CaLaCrMoO6 (Pc); r2SCAN+U; largest atomic moment: 2.34 μB; magnetisation: 0.10 T; lead of parallel spins over the best other order: -63 meV per magnetic atom
Cs4VCl6 (R-3c); r2SCAN+rVV10 (remark: the magnetic order is undecided); largest atomic moment: 2.50 μB; magnetisation: 0.00 T; lead of parallel spins over the best other order: 0.0 meV per magnetic atom
CeIn2Bi intermetallic (P4/mmm); r2SCAN (remark: the magnetic order is undecided); largest atomic moment: 1.06 μB; magnetisation: 0.00 T; size of the spin polarisation at Fermi level: 0.00 %
MnRu4Ga3 intermetallic (Im-3m); r2SCAN; largest atomic moment: 3.42 μB; magnetisation: 0.31 T; size of the spin polarisation at Fermi level: 19 %; lead of parallel spins over the best other order: 79 meV per magnetic atom
cobalt aluminum silicide Co4AlSi3 (R3); r2SCAN (remark: the magnetic order is undecided); largest atomic moment: 0.61 μB; magnetisation: 0.00 T; size of the spin polarisation at Fermi level: 0.00 %; lead of parallel spins over the best other order: -2 meV per magnetic atom
O3-type NaCrO2; r2SCAN+U; largest atomic moment: 2.45 μB; magnetisation: 0.00 T; lead of parallel spins over the best other order: -19 meV per magnetic atom
LiCa4Ni intermetallic (C2/c); r2SCAN+rVV10 (remark: the magnetic order is undecided); largest atomic moment: 0.23 μB; magnetisation: 0.01 T; size of the spin polarisation at Fermi level: 2 %; lead of parallel spins over the best other order: 0.0 meV per magnetic atom
uranium germanide U3Ge (Pm-3m); r2SCAN (remark: the magnetic order is undecided); largest atomic moment: 0.57 μB; magnetisation: 0.29 T; size of the spin polarisation at Fermi level: 21 %; lead of parallel spins over the best other order: 2 meV per magnetic atom
TaV2 intermetallic (I4/mmm); r2SCAN; largest atomic moment: 1.23 μB; magnetisation: 0.00 T; size of the spin polarisation at Fermi level: 0.00 %; lead of parallel spins over the best other order: -35 meV per magnetic atom
scandium bismuth oxide Sc3BiO (Pm-3m); r2SCAN+rVV10 (remark: the magnetic order is undecided); largest atomic moment: 0.31 μB; magnetisation: 0.27 T; size of the spin polarisation at Fermi level: 28 %; lead of parallel spins over the best other order: 4 meV per magnetic atom
SrLaNiO4 (I4mm); r2SCAN; largest atomic moment: 1.05 μB; magnetisation: 0.00 T; size of the spin polarisation at Fermi level: 0.00 %; lead of parallel spins over the best other order: -5 meV per magnetic atom
Cu16Mg7CrSn8Te32 (I222); r2SCAN+rVV10 (remark: the magnetic order is undecided); largest atomic moment: 3.71 μB; magnetisation: 0.02 T; lead of parallel spins over the best other order: 3 meV per magnetic atom
spinel Lu2MnS4; r2SCAN; largest atomic moment: 4.29 μB; magnetisation: 0.00 T; lead of parallel spins over the best other order: -6 meV per magnetic atom
strontium copper tin oxide Sr23CuSn4O32 (P2/m); r2SCANh (remark: the magnetic order is undecided); largest atomic moment: 0.68 μB; magnetisation: 0.01 T
alpha-MnTe2O5; r2SCAN+U; largest atomic moment: 4.38 μB; magnetisation: 0.00 T; lead of parallel spins over the best other order: -4 meV per magnetic atom
barium cobalt oxide Ba2CoO4 (Pnma); HSE06; largest atomic moment: 3.03 μB; magnetisation: 0.00 T; lead of parallel spins over the best other order: -8 meV per magnetic atom; vs experimental value: Ba2CoO4 (monoclinic, P21/c): ordered moment 2.69 μB (single crystal, for Co, 5 K, single-crystal neutron diffraction)
Sc3Ga intermetallic (P6_3/mmc); r2SCAN; largest atomic moment: 0.44 μB; magnetisation: 0.25 T; size of the spin polarisation at Fermi level: 73 %; lead of parallel spins over the best other order: 12 meV per magnetic atom
thulium nitride Tm2N (R-3m); r2SCAN (remark: 4f moments left out; the magnetic order is undecided); largest atomic moment: 0.08 μB; magnetisation: 0.00 T; size of the spin polarisation at Fermi level: 0.00 %; lead of parallel spins over the best other order: -3 meV per magnetic atom
Ni2Pd13 intermetallic (P-1); r2SCAN; largest atomic moment: 1.26 μB; magnetisation: 0.36 T; size of the spin polarisation at Fermi level: 72 %; lead of parallel spins over the best other order: 68 meV per magnetic atom
yttrium tantalum oxide Y6TaO12 (R-3); r2SCAN; largest atomic moment: 0.16 μB; magnetisation: 0.05 T; size of the spin polarisation at Fermi level: 100 %; lead of parallel spins over the best other order: 15 meV per magnetic atom
Zn15AuO12S4 (Cm); r2SCAN (remark: the magnetic order is undecided); largest atomic moment: 0.28 μB; magnetisation: 0.03 T; lead of parallel spins over the best other order: -3 meV per magnetic atom
Ti2NiAl3 intermetallic (P6_3/mmc); r2SCAN; largest atomic moment: 0.91 μB; magnetisation: 0.33 T; size of the spin polarisation at Fermi level: 31 %; lead of parallel spins over the best other order: 24 meV per magnetic atom
K6MnF8 (Fm-3m); r2SCAN+U (remark: the magnetic order is undecided); largest atomic moment: 4.29 μB; magnetisation: 0.20 T; lead of parallel spins over the best other order: 0.0 meV per magnetic atom
strontium ruthenium oxide Sr3Ru2O9 (P-1); r2SCAN (remark: the magnetic order is undecided); largest atomic moment: 0.86 μB; magnetisation: 0.00 T
ytterbium gallium oxide Yb3Ga5O12 (Ia-3d); HSE06 (remark: the magnetic order is undecided); largest atomic moment: 0.98 μB; magnetisation: 0.00 T; lead of parallel spins over the best other order: 0.0 meV per magnetic atom
Mn2Fe5Al (I4/mmm); r2SCAN; largest atomic moment: 3.53 μB; magnetisation: 1.45 T; size of the spin polarisation at Fermi level: 45 %; lead of parallel spins over the best other order: -69 meV per magnetic atom
magnesium manganese tungsten oxide Mg2MnWO6 (P2_1/c); r2SCAN; largest atomic moment: 3.96 μB; magnetisation: 0.00 T; lead of parallel spins over the best other order: -16 meV per magnetic atom
O3-NaVO2; r2SCAN (remark: the magnetic order is undecided); largest atomic moment: 1.46 μB; magnetisation: 0.00 T; vs experimental value: NaVO2 (C2/m): ordered moment 0.98 μB (powder, for V)
Fe31Pd32Sb (I4/mmm); r2SCAN; largest atomic moment: 3.28 μB; magnetisation: 1.43 T; size of the spin polarisation at Fermi level: 57 %; lead of parallel spins over the best other order: 22 meV per magnetic atom
NiTeO3 (Pnma); r2SCAN+U; largest atomic moment: 1.70 μB; magnetisation: 0.00 T; lead of parallel spins over the best other order: -24 meV per magnetic atom; vs experimental value: ordered moment 1.88 μB (for Ni, along b, 2.5 K, neutron powder diffraction)
uranium manganese silicide UMn2Si2 (I4/mmm); r2SCAN; largest atomic moment: 3.13 μB; magnetisation: 0.00 T; size of the spin polarisation at Fermi level: 0.00 %; lead of parallel spins over the best other order: -90 meV per magnetic atom
calcium gadolinium oxide CaGdO2 (R-3m); r2SCAN; largest atomic moment: 6.95 μB; magnetisation: 0.00 T; size of the spin polarisation at Fermi level: 0.00 %; lead of parallel spins over the best other order: -25 meV per magnetic atom